cubic MgRhCuGa (space group F-43m, cubic); r2SCAN+SOC; ΔE_f: -0.39 eV atom⁻¹
tetragonal Ta3Pd2Zn (space group P4mm, tetragonal); optB86b-vdW (remark: doubtful: it includes the strain energy of another functional's geometry); ΔE_f: -0.24 eV atom⁻¹
orthorhombic Ti2TaAl5 (space group Pmmm, orthorhombic); r2SCAN+rVV10; ΔE_f: -0.41 eV atom⁻¹
tetragonal BaCdGaGe2 (space group I-4m2, tetragonal); rev-vdW-DF2 (remark: doubtful: it includes the strain energy of another functional's geometry); ΔE_f: -0.35 eV atom⁻¹
Cs2BaCd2O4 (space group C2/m); r2SCAN; ΔE_f: -1.60 eV atom⁻¹
hexagonal HfReSi (space group P-62m, hexagonal); LDA; ΔE_f: -0.83 eV atom⁻¹
cubic AuCu (space group Pm-3m, cubic); LDA; ΔE_f: -0.05 eV atom⁻¹; vs lab value: AuCu (P4/mmm): formation enthalpy -18 kJ/mol
orthorhombic YPtAg (space group Cmcm, orthorhombic); optB88-vdW; ΔE_f: -0.91 eV atom⁻¹